Computed values

[hybrid DFT (HSE06)] In3PAs2 [P4/mmm, tetragonal]: density of electronic states g(E) within roughly 0.2 eV on either side of the Fermi level = 0.410 states/eV per atom
[hybrid DFT (HSE06)] SnMn4C2As [P-6m2, hexagonal] (remark: not the ground state): calculated energy gap = 0.00 eV
[hybrid DFT (HSE06)] In5Cu2Ag [Cm, monoclinic], (001) plane strained biaxially by -1.6%: atomic volume = 20.7 Å^3/atom
[MACE-MPA-0 (machine-learned potential)] CsCl-type rhodium aluminide, (001) plane strained biaxially by -1.5%: atomic volume = 13.3 Å^3/atom
[r²SCAN+SOC] RbTaO3 [Pm-3m]: atomic volume = 13.1 Å^3/atom; vs measured: RbTaO3 (C2/m): volume = 16.53 Å³/atom (diffraction)
[SevenNet-0 (machine-learned potential)] Hf2Sn [P63/mmc] (remark: without LO-TO splitting): highest optical phonon frequency at Γ = 148 cm⁻¹
[PET-OMat-S (machine-learned potential)] TiSc2As3 [I4/mmm, tetragonal]: elastic tensor component C44 = 35.51 GPa, isotropic Poisson ratio (VRH) = 0.258, longitudinal wave speed c_L in a polycrystal = 5.627 km/s, polycrystalline transverse sound velocity = 3.214 km/s, Debye temperature derived from elastic moduli = 395.0 K
[DFT (r2SCAN)] Ga2Cu2YBa [P-3m1, trigonal], -1.2% strain applied along the [1-100] axis: average transverse strain = 0.341 %